Computed values

pyrochlore Sn2Ta2O7
functional: LDA
remark: doubtful: it includes the strain energy of another functional's geometry
formation energy: -2.53 eV per atom

Al8 C3 Ge2 Si1 (Cm)
functional: PBEsol
remark: doubtful: it includes the strain energy of another functional's geometry
formation energy: 0.16 eV per atom

Ba2 Cd1 Ge4 Si1 Sr1 (Cm)
functional: PBEsol
formation energy: -0.45 eV per atom

Br2 Ca2 Cu1 O2 (I4/mmm)
functional: PBE+D3(BJ)
formation energy: -2.06 eV per atom

chloromagnesite (MgCl2), atomically thin sheet, 1L
functional: LDA
formation energy: -1.97 eV per atom

YTaO4 (P21)
functional: PBEsol
remark: doubtful: it includes the strain energy of another functional's geometry
formation energy: -3.27 eV per atom
lab value: YTaO4 (M' monoclinic, P2/c): formation enthalpy -2067 kJ/mol (powder, 298 K, oxide melt solution calorimetry with literature oxide enthalpies)

Hf1 O8 Ta1 Ti2 (C2/m)
functional: r2SCAN
formation energy: -3.39 eV per atom

Ge2 Nb1 Si2 Ti1 (C2)
functional: PBEsol
formation energy: -0.55 eV per atom

Bi5SbTe2Se7, sheet
functional: PET-OMat-S (machine-learned potential)
formation energy: -0.31 eV per atom

Ag3 Cl2 F1 (I4/mmm)
functional: PBEsol
formation energy: -0.57 eV per atom

ordered Sn0.5Ge0.25Si0.25 (P3m1)
functional: r2SCAN
remark: doubtful: it includes the strain energy of another functional's geometry
formation energy: 0.13 eV per atom

CsGeBrCl2 (Cm)
functional: r2SCAN
formation energy: -1.47 eV per atom

Bi1 Te2 Tl1 (R-3m)
functional: SevenNet-0 (machine-learned potential)
formation energy: -0.34 eV per atom

ordered In0.5Ga0.5Se (P-3m1), atomically thin sheet, 1L
functional: PBEsol+D3(BJ)
remark: doubtful: it includes the strain energy of another functional's geometry
formation energy: -0.36 eV per atom

Nb1 Si8 Ti2 V1 (C222)
functional: PW91
remark: doubtful: it includes the strain energy of another functional's geometry
formation energy: -0.49 eV per atom

Al1 Ga2 O6 Sc1 (R3)
functional: PBE
remark: doubtful: it includes the strain energy of another functional's geometry
formation energy: -2.48 eV per atom

Al1 Ga3 In1 P5 (R3m)
functional: PBEsol
formation energy: -0.37 eV per atom

Al2 As3 In2 P1 (Pm)
functional: PBEsol
formation energy: -0.31 eV per atom

Bi2 Ge1 S2 Te2 (R-3m)
functional: PBE
formation energy: -0.01 eV per atom

Hf1 Se6 V1 Zr1 (P3m1)
functional: LDA
remark: doubtful: it includes the strain energy of another functional's geometry
formation energy: -0.79 eV per atom

Bi1 Ge2 Sb1 Te5 (Cm)
functional: r2SCAN
remark: doubtful: it includes the strain energy of another functional's geometry
formation energy: -0.06 eV per atom

β-AgMgSb
functional: MACE-MPA-0 (machine-learned potential)
formation energy: -0.14 eV per atom

As12 Ir2 La1 Mn2 (C2/m)
functional: PBE
formation energy: -0.46 eV per atom

In6Se3Te2S (Cm)
functional: PET-OMat-S+D3(BJ) (machine-learned potential)
formation energy: -0.43 eV per atom

LiSr2Ca2GaAs4 (Cm)
functional: PBE
formation energy: -0.98 eV per atom

TaZrS4 (P2/m)
functional: PET-OMat-S (machine-learned potential)
remark: doubtful: it includes the strain energy of another functional's geometry
formation energy: -1.27 eV per atom

Cd1 O4 S1 (Cmcm)
functional: r2SCAN
formation energy: -1.56 eV per atom
lab value: Cd1 O4 S1 (Pmn21): formation enthalpy -222.22 kcal/mol (291 K)

TaPtAl2 (Pmc21)
functional: PBEsol
formation energy: -0.45 eV per atom

Ni1 Pt1 Si2 (Pmc21)
functional: PBE
remark: doubtful: it includes the strain energy of another functional's geometry
formation energy: -0.58 eV per atom

Sc2InN3 (Immm)
functional: r²SCAN+SOC
remark: doubtful: it includes the strain energy of another functional's geometry
formation energy: -1.40 eV per atom

ordered W0.5Mo0.5S2 (Cm)
functional: PBE+D3(BJ)
formation energy: -0.99 eV per atom

T2-phase NaNbO3
functional: PBE
formation energy: -2.51 eV per atom
lab value: NaNbO3 (orthorhombic, Pbcm): formation enthalpy -1287 kJ/mol (298 K)